With DFT (PBE), we obtain for luzonite-type In₀.₂₅Ga₀.₇₅P a formation energy of -0.4 eV atom⁻¹.
With PBE+rVV10L, we obtain for monoclinic Ni₄B₃ a calculated band-gap energy of 0.0 eV.
With DFT (PBE), we obtain for PtNiSi₂ in #31 (fixed PtPdSi₂ cell) a DOS within ~0.2 eV of EF of 0.325 states/eV per atom.
With AM05, we obtain for rock-salt LaSb in Fm-3m (at 1 GPa) a calculated band-gap energy of 0.0 eV. When LaSb (NaCl type, Fm-3m) at ambient pressure is measured, the band gap is 0 eV (a metal, no gap).
With DFT (PBEsol), we obtain for HfNbTi₂Si₄ in #47 a cell volume per atom of 15 A^3/atom.
Calculations on ordered Hf₀.₅Zr₀.₅N in #12 (R-3m ordering) with rev-vdW-DF2 (remark: doubtful: it includes the strain energy of another functional's geometry) yield a total energy with respect to the C2-ordered phase of -3.694 meV per atom.
With DFT (PBE), we obtain for TlGaBiI in P63mc a D_calc of 6.444 g cm⁻³, an average nearest-neighbor distance ⟨dNN⟩ of 2.904 angstrom, a unit-cell parameter a of 5.234 angstrom, a lattice constant c of 13.25 angstrom and a ⟨d⟩ from the Tl site to its 4 NNs of 3.083 angstrom.
With DFT (PBE), we obtain for Cu₆InBi in #25 ((001) plane strained biaxially by +1.5%) a DOS within ~0.2 eV of EF of 0.300 states/eV per atom, a strain energy of 2.172 meV per atom and an average in-plane stress (tensile positive) of 1.563 GPa.
With DFT (PBE), we obtain for ordered W₀.₈₇₅Mo₀.₁₂₅ in #115 a cell volume per atom of 16 A^3/atom.
With DFT (PBEsol), we obtain for HfTi₃CN in #38 (-1% [100] uniaxial strain) a unit-cell parameter a of 3.087 angstrom, a length of lattice vector b of 6.994 angstrom, a lattice constant c of 7.305 angstrom, a D_calc of 7.331 g cm⁻³, an average nearest-neighbor distance ⟨dNN⟩ of 2.102 angstrom and a shortest C–X distance (X in the first shell) of 2.086 angstrom.
Calculations on RuNiCuAl₃ in #156 with DFT (PBEsol) yield a cell volume per atom of 13 A^3/atom.
With DFT (PBEsol), we obtain for Pb₃PSb in #25 a DOS within ~0.2 eV of EF of 0.330 states/eV per atom.
Calculations on TiAlO3 in R3c with revPBE yield a DOS within ~0.2 eV of EF of 0.488 states/eV per atom, a spin polarization near EF of 100 % and a largest single-site spin moment (m_max) of 0.796 μB.
Calculations on chalcopyrite AgGaS₂ with PW91 yield a cell volume per atom of 22 A^3/atom. As measured, it has a volume of 21.30 Å³/atom (diffraction).
Calculations on MnCoW₂O₈ in #3 (-2.25% [001] uniaxial strain) with DFT (PBEsol) yield a unit-cell parameter a of 4.663 angstrom, a length of lattice vector b of 5.712 angstrom, a lattice constant c of 4.832 angstrom, a D_calc of 7.864 g cm⁻³, an average nearest-neighbor distance ⟨dNN⟩ of 1.888 angstrom and a shortest O–X distance (X in the first shell) of 1.816 angstrom.
With DFT (PBEsol), we obtain for NbIrCo2 in P4/mmm a formation energy of -0.4 eV atom⁻¹.
With MACE-MPA-0 (machine-learned potential), we obtain for Ba2Sn2Se3Te3 in P-6m2 (remark: without LO-TO splitting) a highest phonon wavenumber at q = 0 (without LO–TO splitting) of 173 cm-1.
Calculations on Hg5MnSe2Te4 in Cm with DFT (PBE) yield a ⟨d⟩ from the Hg site to its 4 NNs of 2.833 angstrom.
Calculations on HfSiO₄ in #69 (-1.6% [010] uniaxial strain) with optB88-vdW (remark: doubtful) yield a hole effective mass (harmonic mean over directions) of 1.826 m_0.
Calculations on Cu₃Pd₃Sb₂ in #119 with DFT (PBEsol) yield a cell volume per atom of 15 A^3/atom.
With WC, we obtain for BaPbZr₂O₆ in #123 a cell volume per atom of 14 A^3/atom.
Calculations on ordered Si₀.₅Sn₀.₅ in #194 with LAK yield a formation energy of 0.7 eV atom⁻¹.
With DFT (PBE), we obtain for KPbCl₃ in #221 an electron band mass of 0.28 m_0.
With PET-OMat-S (machine-learned potential), we obtain for CoPt2Ni in Cmmm a GH of 93.89 GPa, an isotropic Young's modulus in the Voigt–Reuss–Hill (VRH) scheme of 240.1 GPa, a ν_VRH of 0.279, a polycrystalline longitudinal elastic wave velocity vl of 4.404 km/s, a shear sound speed (polycrystalline) of 2.440 km/s and a θD^el of 341.0 K.
Calculations on 1T-TaSe₂ with rev-vdW-DF2 yield a lowest optical phonon frequency at Γ (imaginary shown as negative) of 146.5 cm-1.
With optB88-vdW, we obtain for MgCu₂S₂Se in #156 a calculated band-gap energy of 0.0 eV.
With rev-vdW-DF2, we obtain for a 2D slab of Ge₄SSeTe₂ (+0.8% equibiaxial in-plane strain) a calculated band-gap energy of 0.8 eV.
Calculations on Tl₂YAuCl₆ in #225 with PET-MAD-S 1.6 (machine-learned potential) (remark: without LO-TO splitting) yield a highest phonon wavenumber at q = 0 (without LO–TO splitting) of 322 cm-1.
With GFN1-xTB (tight binding), we obtain for zinc-blende InP in F-43m (+2.4% shear strain between [110] and [001]) a lowest optical phonon frequency at Γ (imaginary shown as negative) of 330.5 cm-1.
Calculations on ordered Sn₀.₃₇₅Si₀.₆₂₅ in #38 with GFN1-xTB (tight binding) yield a cell volume per atom of 25 A^3/atom.
Calculations on L10 MnGa with DFT-LDA yield a DOS within ~0.2 eV of EF of 0.533 states/eV per atom, a mean Fermi speed of 4.706 10⁵ m/s, a spin polarization near EF of -30.43 % and a largest single-site spin moment (m_max) of 2.206 μB.
Calculations on rock-salt YN in Fm-3m with SevenNet-l3i5 (machine-learned potential) yield a bulk modulus K of 155 GPa.